Simulation summary

Crystal; Symmetry; experiment; Functional; Result
TlHgV2Br8; P1; -; r2SCAN+U+rVV10; theoretical band gap 0.30 eV
NpScBiO6; P-31c; -; r²SCAN; "hole mass (in the ab plane) 42 m_e; hole mass (along c) 14 m_e"
Rb3Ga2F9; P63/mmc; -; r²SCAN; volume 17.0 Å³ per atom
YKHP3O10; P-1; -; r²SCAN; "hole mass (at 8° from a) 4.1 m_e; hole mass (at 15° from c) 8.9 m_e; hole mass (at 8° from the normal to the ac plane) 13 m_e"
C16H16BClFeO3; P-1; -; r2SCAN+rVV10; electron mass (at 9° from a) 18 m_e
Zn3Ti2Hf; P-3m1; -; r²SCAN; states at the Fermi level 0.24 per eV per atom
uranium monobismuthide (UBi); Pm-3m; -; r2SCAN+rVV10; states at Fermi level with spin-orbit coupling 0.45 per eV per atom
AlCa3Na3Sb4; P63mc; volume = 30.01 Å³/atom (200 K, diffraction); r2SCAN+rVV10; volume 29.7 Å³ per atom
Ga4RhLaGe2; P4/mmm; -; r²SCAN; "permittivity at 633 nm (ε1) -1.4; permittivity at 633 nm (ε2) 25"
V6IrPt; Pm-3; -; r²SCAN; bulk modulus 246 GPa
C3H8Cl5N2NaO2Os; P-1; -; r2SCAN+rVV10; mean Bader basin volume (Cl) 29.3 Å³
Eu4NaS5; I4/m; -; r2SCAN+rVV10; states at the Fermi level 1.12 per eV per atom